Simulation summary

LiHgMoO4 (P-1) was studied in HSE06 hybrid DFT, where its calculated minimum direct energy gap equals 3.68 eV.
ErI3 (erbium iodide) (R-3) was studied in HSE06 hybrid DFT (remark: 4f levels left out), where its calculated minimum direct energy gap equals 4.02 eV.
Mo5Te7Se3 (Cm) was studied in HSE06 hybrid DFT, where its calculated minimum direct energy gap equals 1.51 eV.
Within r2SCAN meta-GGA, FeMoO(PO4) (C2/c) is found to have a calculated minimum direct energy gap of 1.06 eV.
Sr2Au(PO4)2 (C2/m) was studied in r2SCAN meta-GGA, where its calculated minimum direct energy gap equals 1.12 eV.
Within r2SCAN meta-GGA, Ca2MnO4 (calcium manganese oxide) (Cmce) is found to have a calculated minimum direct energy gap of 1.48 eV.
Within r2SCAN+U, LiPdVO4 (Imma) is found to have a calculated minimum direct energy gap of 1.39 eV.
AgBiSe2 (silver bismuth selenide) (P-3m1) was studied in HSEsol, where its calculated minimum direct energy gap equals 1.31 eV, its D_calc equals 8.12 g/cm³ and its energy above the lowest-energy combination of other phases equals 22 meV per atom. Measurements on AgBiSe2 (room-temperature phase, hexagonal, P-3m1) find a density of 7.94 g/cm³ (298 K, X-ray).
Within HSE06 hybrid DFT, RbPaSe3 (rubidium protactinium selenide) (I4/mcm) is found to have a calculated minimum direct energy gap of 1.73 eV.
Within HSE06 hybrid DFT, (NH4)2B4O7·2H2O (Fdd2) is found to have a calculated minimum direct energy gap of 6.44 eV.
BeSiF6 (Imm2) was studied in r2SCAN0, where its calculated minimum direct energy gap equals 11.05 eV, its D_calc equals 2.82 g/cm³ and its energy above the lowest-energy combination of other phases equals 89 meV per atom.
Within HSE06 hybrid DFT, Cs2NaAuF6 (P4/mmm) is found to have a calculated minimum direct energy gap of 1.96 eV.
Cs2AgNiF6 (cesium silver nickel fluoride) (I4/mmm) was studied in r2SCAN+U, where its calculated minimum direct energy gap equals 0.70 eV.
Li4PbO4 (lithium lead oxide) (Cmcm) was studied in r2SCAN meta-GGA, where its calculated minimum direct energy gap equals 1.93 eV.
Within r2SCAN+U, Cs3CoO3(O3) (Ima2) is found to have a calculated minimum direct energy gap of 0.64 eV.
Within HSE06 hybrid DFT, hexagonal Y(OH)3 is found to have a calculated minimum direct energy gap of 5.56 eV.
Within HSE06 hybrid DFT, RbTl2TaS4 (Ama2) is found to have a calculated minimum direct energy gap of 3.45 eV.
rutile MgF2 (P42/mnm) was studied in HSE06 hybrid DFT, where its calculated minimum direct energy gap equals 9.47 eV. Measurements on it find a band gap of 12.4 eV (reflectance).
Within HSE06 hybrid DFT, La2PdO2S2 (Immm) is found to have a calculated minimum direct energy gap of 2.38 eV, a D_calc of 5.90 g/cm³ and an energy above the lowest-energy combination of other phases of 54 meV per atom.
Within r2SCAN meta-GGA, NaLuTaReO8 (I-4) is found to have a calculated minimum direct energy gap of 2.80 eV.
Within HSE06 hybrid DFT, CaCuI3 (P-3m1) is found to have a calculated minimum direct energy gap of 3.49 eV.
Ca2TiGeO6 (R3) was studied in HSE06 hybrid DFT, where its calculated minimum direct energy gap equals 5.05 eV, its D_calc equals 4.17 g/cm³ and its energy above the lowest-energy combination of other phases equals 88 meV per atom.
Within r2SCAN+rVV10, Cs3Mo2Br9 (cesium molybdenum bromide) (P63/mmc) is found to have a calculated minimum direct energy gap of 2.28 eV.
Sr12(O2)13 (P-1) was studied in r2SCAN meta-GGA, where its calculated minimum direct energy gap equals 0.66 eV.